Computed values

Task: estimate the r²SCAN result for a neutral silicon antisite on the nickel site in LaNiSi in I41md (30-atom cell, chemical potentials of the pure elements) (remark: doubtful: it includes the strain energy of another functional's geometry).
Answer: E_f -0.50 eV

When CrBr3 (R-3) is measured, the ordered moment is 2.74 μB (for Cr, extrapolated to 0 K, by neutron diffraction, on a powder).
Task: estimate the LDA result for CrBr3 in R-3.
Answer: largest on-site spin moment 3.173 μ_B

When Mo (Im-3m) is measured, the volume is 15.59 Å³/atom (diffraction).
Task: estimate the spline MEAM (force field) result for bcc Mo.
Answer: volume per atom 15.9 Å3/atom

Q: What does PBE give for LuY2Ni3Sb3 in P3m1?
A: The calculated direct gap Eg,dir is 0.944 eV.